First-principles data

rhombohedral ordered PbSe<sub>0.5</sub>Te<sub>0.5</sub> (space group R-3m) / DFT (LDA) / theoretical bandgap energy: 0.48 eV [expt.: PbSe0.5Te0.5 (alloy, Fm-3m): band gap = 0.3 eV (300 K, optical gap)]